DFT results

ordered Cd0.75Hg0.25S0.5Se0.5 [Pmm2] by GGA-PBEsol -> lattice constant a 4.221 Å, unit-cell parameter b 4.224 Å, length of lattice vector c 11.89 Å, mass density 5.951 g cm⁻³, mean distance to the closest neighbouring atom 2.568 Å, minimum first-shell distance around Hg 2.561 Å
Cr2TlKF6 [Fm-3m] by GGA-PBEsol -> lattice constant a 8.291 Å, mass density 5.379 g cm⁻³, mean distance to the closest neighbouring atom 2.244 Å, minimum first-shell distance around K 2.931 Å, distance from K to its farthest first-shell neighbor 2.931 Å
ordered PbS0.25Se0.75 [Pmm2] by GGA-PBEsol -> lattice constant a 4.276 Å, unit-cell parameter b 12.10 Å, length of lattice vector c 4.277 Å, mass density 8.241 g cm⁻³, mean distance to the closest neighbouring atom 2.992 Å
willemite-II Si3N4 [I-43d], -1.5% biaxial strain in the (111) plane by GGA-PBE -> lattice constant a 6.440 Å, mass density 3.489 g cm⁻³, mean distance to the closest neighbouring atom 1.738 Å, minimum first-shell distance around N 1.736 Å, distance from N to its farthest first-shell neighbor 1.750 Å, ε⊥ (normal to the (111) plane) 0.673 %; vs observed: unstrained Si3N4 (phase not stated): density 3.2 g/cm³ (fiber)
Ru2NbTi [P4/mmm], -1% isotropic strain within the (001) plane by GGA-PBEsol -> lattice constant a 4.331 Å, length of lattice vector c 3.144 Å, mass density 9.657 g cm⁻³, mean distance to the closest neighbouring atom 2.676 Å, minimum first-shell distance around Ti 2.676 Å, distance from Ti to its farthest first-shell neighbor 2.676 Å
nevskite (BiSe) [P-3m1] by PBE+D3(BJ) -> lattice constant a 4.217 Å, length of lattice vector c 22.61 Å, mass density 8.238 g cm⁻³, mean distance to the closest neighbouring atom 2.933 Å, minimum nearest-neighbour distance for Bi 2.869 Å; vs observed: a = 4.15, c = 22.84 Å (X-ray diffraction), density 7.98 g/cm³
CrTi2N3 [P-3m1], +4.5% uniaxial deformation along [0001] by GGA-PBE -> lattice constant a 2.970 Å, length of lattice vector c 7.504 Å, mass density 5.498 g cm⁻³, mean distance to the closest neighbouring atom 2.112 Å, minimum first-shell distance around Ti 2.130 Å, distance from Ti to its farthest first-shell neighbor 2.142 Å
TaZr2TiSe8 [C2/m], -1.5% isotropic strain within the (100) plane by PBE+D3(BJ) -> lattice constant a 24.96 Å, unit-cell parameter b 3.543 Å, length of lattice vector c 6.139 Å, mass density 6.583 g cm⁻³, mean distance to the closest neighbouring atom 2.615 Å, minimum first-shell distance around Se 2.569 Å
SnSi5Ge6 [P3m1], -3% isotropic strain within the (0001) plane by GGA-PBEsol -> lattice constant a 3.843 Å, length of lattice vector c 19.99 Å, mass density 4.512 g cm⁻³, mean distance to the closest neighbouring atom 2.383 Å, minimum first-shell distance around Sn 2.533 Å, distance from Sn to its farthest first-shell neighbor 2.628 Å
BaAlGeH [P3m1], -0.75% uniaxial strain along [0001] by GGA-PBEsol -> lattice constant a 4.334 Å, length of lattice vector c 5.051 Å, mass density 4.810 g cm⁻³, mean distance to the closest neighbouring atom 2.148 Å, minimum first-shell distance around Al 1.741 Å, distance from Al to its farthest first-shell neighbor 1.741 Å; vs observed: unstrained BaAlGeH (P3m1): a = 4.344 Å (295 K, powder X-ray diffraction)
EuGe2-type calcium disilicide, -2.25% isotropic strain within the (11-20) plane by GGA-PBEsol -> lattice constant a 3.821 Å, length of lattice vector c 4.724 Å, mass density 2.624 g cm⁻³, mean distance to the closest neighbouring atom 2.541 Å, minimum first-shell distance around Si 2.348 Å, distance from Si to its farthest first-shell neighbor 2.380 Å; vs observed: unstrained CaSi2 (C12, R-3m): density 2.5 g/cm³; unstrained CaSi2 (P-3m1): a = 3.85, c = 5.2 Å (diffraction)
SnPbBa2O6 [P4/mmm] by GGA-PBEsol -> lattice constant a 4.204 Å, length of lattice vector c 8.418 Å, mass density 7.777 g cm⁻³, mean distance to the closest neighbouring atom 2.249 Å
Sn2GeS6, sheet by GGA-PBE -> lattice constant a 6.258 Å, mean distance to the closest neighbouring atom 2.483 Å, vertical distance between the top and bottom atoms 2.899 Å
MoAsBr [P-6m2] by PBE+D3(BJ) -> lattice constant a 3.150 Å, length of lattice vector c 13.41 Å, mass density 7.226 g cm⁻³, mean distance to the closest neighbouring atom 2.612 Å
Sn2VS6 [P-3m1], +2% isotropic strain within the (0001) plane by PBE+D3(BJ) -> lattice constant a 3.621 Å, length of lattice vector c 16.66 Å, mass density 4.221 g cm⁻³, mean distance to the closest neighbouring atom 2.526 Å, minimum first-shell distance around S 2.438 Å, distance from S to its farthest first-shell neighbor 2.571 Å
CuAu-ordered CuInS2 [P-4m2] by GGA-PBEsol -> lattice constant a 3.906 Å, length of lattice vector c 5.452 Å, mass density 4.842 g cm⁻³, mean distance to the closest neighbouring atom 2.336 Å, minimum first-shell distance around Cu 2.287 Å, distance from Cu to its farthest first-shell neighbor 2.287 Å; vs observed: a = 3.932, c = 5.498 Å (single crystal, single-crystal X-ray diffraction); CuInS2 (roquesite, I-42d): density 4.78 g/cm³ (calculated from cell, X-ray cell)
Co5Ru3 [Pmm2] by LDA -> lattice constant a 3.519 Å, unit-cell parameter b 5.036 Å, length of lattice vector c 4.982 Å, mass density 11.24 g cm⁻³, mean distance to the closest neighbouring atom 2.419 Å, minimum first-shell distance around Co 2.396 Å
InGaAl4N6 [Cm] by GGA-PBEsol -> lattice constant a 11.71 Å, unit-cell parameter b 3.185 Å, length of lattice vector c 7.563 Å, mass density 4.587 g cm⁻³, mean distance to the closest neighbouring atom 1.914 Å, lattice angle β of the conventional cell 104.9 deg
ordered MoSSe0.5Te0.5 [P3m1] by r2SCAN+D3(BJ) -> lattice constant a 3.289 Å, length of lattice vector c 12.96 Å, mass density 6.327 g cm⁻³, mean distance to the closest neighbouring atom 2.482 Å
rock-salt germanium monoselenide by GGA-PBEsol -> lattice constant a 5.555 Å, mass density 5.875 g cm⁻³, mean distance to the closest neighbouring atom 2.777 Å; vs observed: a = 5.73 Å (high-temperature cubic B1); GeSe (orthorhombic, Pnma): density 5.52 g/cm³
FeB-type zirconium monosilicide, -1.5% isotropic strain within the (001) plane by GGA-PBEsol -> lattice constant a 6.841 Å, unit-cell parameter b 3.715 Å, length of lattice vector c 5.320 Å, mass density 5.862 g cm⁻³, mean distance to the closest neighbouring atom 2.559 Å, minimum first-shell distance around Si 2.434 Å; vs observed: ZrSi (Pnma): a = 6.993, b = 3.784, c = 5.3 Å (powder, Debye-Scherrer XRD, on the paper's own axes); unstrained ZrSi (FeB type, Pnma): density 5.66 g/cm³
FeLiN [P6_3mc], +1.5% uniaxial deformation along [0001] by GGA-PBEsol -> lattice constant a 2.931 Å, length of lattice vector c 8.543 Å, mass density 4.013 g cm⁻³, mean distance to the closest neighbouring atom 1.918 Å, minimum first-shell distance around Fe 1.759 Å, distance from Fe to its farthest first-shell neighbor 1.759 Å
rutile rhodium(IV) oxide by GGA-PBEsol -> lattice constant a 4.465 Å, length of lattice vector c 3.079 Å, mass density 7.299 g cm⁻³, mean distance to the closest neighbouring atom 1.939 Å, minimum first-shell distance around O 1.939 Å, distance from O to its farthest first-shell neighbor 1.963 Å; vs observed: a = 4.489, c = 3.09 Å (rutile), density 7.2 g/cm³ (tetragonal, 298 K)
TiZrHfN3 [Imm2], -3% isotropic strain within the (001) plane by GGA-PBE -> lattice constant a 3.071 Å, unit-cell parameter b 4.346 Å, length of lattice vector c 9.720 Å, mass density 9.206 g cm⁻³, mean distance to the closest neighbouring atom 2.174 Å, minimum first-shell distance around Zr 2.173 Å